PET-OMAD-S (machine-learned potential) predicts that tetragonal Zr<sub>2</sub>ScFe<sub>2</sub>Cu (I4mm) (+2.4% biaxial strain in the (110) plane) has an atomic volume of 16.1 A^3/atom.
TPSS gives 15R-ZnS (+4.5% biaxial strain in the (0001) plane) a directional harmonic mean hole mass ⟨1/m<sub>h</sub>*⟩⁻¹ of 0.423 m0. In the lab, unstrained ZnS (phase not stated) shows a hole mass of 0.59 m_e.
PBEsol predicts that orthorhombic Ag<sub>3</sub>Sn (Imm2) has an atomic volume of 18.1 A^3/atom. When Ag3Sn (Pmmn) is measured, the volume is 18.49 Å³/atom (diffraction).
HSE06 predicts that hexagonal Mg<sub>4</sub>AlGaO<sub>7</sub> (P6<sub>3</sub>/mmc) has a theoretical min. direct gap of 4.842 eV.
r2SCAN predicts that rhombohedral MgCd<sub>2</sub>Zn<sub>4</sub>Te<sub>7</sub> (R3m) (+1.5% biaxial strain in the (0001) plane) has a directional harmonic mean hole mass ⟨1/m<sub>h</sub>*⟩⁻¹ of 0.305 m0, an elastic strain energy of 3.446 meV/atom and an average in-plane stress (tensile positive) of 1.220 GPa.
r2SCAN gives La3IrNi2Pb3 (P-62m) (-1.5% biaxial strain in the (0001) plane) a lattice parameter a of 7.503 Å, a lattice parameter c of 4.283 Å, a calculated density of 10.72 g/cc, an avg. NN distance r<sub>NN</sub> of 2.913 Å, a minimum first-shell coordination distance d<sub>min</sub> of Ir of 2.892 Å and a distance from Ir to its farthest first-shell neighbor of 3.073 Å.
HSE06 predicts that Ca2ZrO2Se2 (I4/mmm) has a bulk modulus B<sub>0</sub> of 81 GPa.
r2SCAN predicts that rhombohedral NaLiGeTeO<sub>6</sub> (R3) (+2% biaxial strain in the (0001) plane) has an elastic strain energy of 9.350 meV/atom and an average in-plane stress (tensile positive) of 6.760 GPa.
rev-vdW-DF2 predicts that anorpiment (As<sub>2</sub>S<sub>3</sub>) (at 2 GPa) has an optical absorption threshold at 10 per micron of 2.139 eV, a spectral reflectance at 589 nm of 37.42 %, an optical constant n at 589 nm of 4.108, an absorption index k at 589 nm of 0.406, an optical constant n at 193 nm of 1.465 and an absorption index k at 193 nm of 2.065. When As2S3 (amorphous) at ambient pressure is measured, the refractive index is 2.4 (fiber glass).
r2SCAN predicts that Ruddlesden–Popper Sr<sub>3</sub>V<sub>2</sub>O<sub>7</sub> has a total magnetic moment per atom of 0.17 μB per atom.
LDA gives monoclinic CuBiO<sub>2</sub> (P2<sub>1</sub>/m) (-2.25% biaxial strain in the (001) plane) a theoretical min. direct gap of 1.296 eV.
r2SCAN gives tetragonal Y<sub>6</sub>AlN<sub>7</sub> (I4/mmm) (on the lattice of Sc6AlN7) an avg. NN distance r<sub>NN</sub> of 2.142 Å and an average of the 6 shortest interatomic distances from the Y site of 2.245 Å.
PBEsol gives rhombohedral Pt<sub>5</sub>Ni<sub>3</sub> (R-3m) a spin polarization near E<sub>F</sub> of -61.48 % and a max. atomic spin moment m<sub>s</sub> of 0.818 μ_B.
optPBE-vdW predicts that hexagonal Cu<sub>6</sub>InSn (P-6m2) (-0.75% biaxial strain in the (0001) plane) has a theoretical VBM–CBM gap of 0.00 eV.
optB88-vdW predicts that cubic Sr<sub>6</sub>N<sub>2</sub>BiP (Fm-3m) has a theoretical VBM–CBM gap of 0.24 eV.
r2SCAN+rVV10+SOC predicts that YCu3P2 (P-3m1) has a theoretical VBM–CBM gap of 0.00 eV.
HSE12 predicts that 3R-MoSe<sub>2</sub> (+2% uniaxial strain along [0001]) has a theoretical VBM–CBM gap of 1.77 eV. In experiments on MoSe2 (3-layer polytype, R3m), the optical gap is 1.4 eV (nanostructure, 2 layers, 4 K, photoluminescence).
rVV10 predicts that monoclinic C<sub>6</sub>H<sub>6</sub>INO (P2<sub>1</sub>) (at 0.5 GPa) has an atomic volume of 10.9 A^3/atom.
PET-MAD-S 1.6 (machine-learned potential) predicts that trigonal Ge<sub>2</sub>SnSSe<sub>2</sub> (P-3m1) has a formation energy of -0.22 eV atom⁻¹.
vdW-DF2 gives orthorhombic SnPb<sub>2</sub>STe<sub>2</sub> (Imm2) (remark: doubtful: it includes the strain energy of another functional's geometry) a formation energy of -0.41 eV atom⁻¹.
PBEsol gives brownmillerite Sr<sub>2</sub>In<sub>2</sub>O<sub>5</sub> (Ima2) (+1.6% biaxial strain in the (100) plane) (remark: doubtful) a directional harmonic mean hole mass ⟨1/m<sub>h</sub>*⟩⁻¹ of 0.783 m0.
PBEsol gives tetragonal CuZrF<sub>6</sub> (I4/m) a max. atomic spin moment m<sub>s</sub> of 0.775 μ_B.
PBEsol gives monoclinic Pt<sub>10</sub>NiPd (P2/m) an atomic volume of 14.8 A^3/atom.
MACE-MPA-0 (machine-learned potential) gives PtV2Ge4 (R-3m) a stiffness matrix element C44 of 97.42 GPa, a ν<sub>VRH</sub> of 0.308, a longitudinal acoustic velocity (polycrystalline average) of 4.825 km s⁻¹, a transverse acoustic velocity v<sub>T</sub> in polycrystalline form of 2.541 km s⁻¹ and a Θ<sub>D</sub> (elastic) of 329.7 K.
SevenNet-0 (machine-learned potential) gives monoclinic CdHg<sub>2</sub>S<sub>3</sub> (Cc) (remark: without LO-TO splitting) a highest-frequency Γ mode without LO–TO splitting of 271 cm⁻¹.
TM predicts that monoclinic W<sub>2</sub>Pt<sub>2</sub>S<sub>3</sub>Se<sub>5</sub> (Pm) has a D(E) averaged from about 0.4 eV below to about 0.4 eV above E<sub>F</sub> of 0.218 states/eV per atom.
PBEsol gives Pb5CdSe3Te3 (P3m1) a theoretical min. direct gap of 0.494 eV.
r2SCAN gives AgIn5 (I4/mcm) (at 2 GPa) an atomic volume of 24.0 A^3/atom.
GW (G0W0 from r2SCAN) gives orthorhombic Zn<sub>2</sub>CdO<sub>3</sub> (Cmc2<sub>1</sub>) a theoretical min. direct gap of 1.225 eV.
PET-OMat-S (machine-learned potential) gives monoclinic La<sub>4</sub>Os<sub>4</sub>AlGa (C2) a bulk modulus B<sub>0</sub> of 91 GPa.
HSE06 predicts that monoclinic Ta<sub>2</sub>Mo<sub>5</sub> (C2/m) has an atomic volume of 16.0 A^3/atom.
PBEsol predicts that monoclinic GaVO<sub>4</sub> (P2/c) has a median photon energy of the optical transitions of 4.114 eV.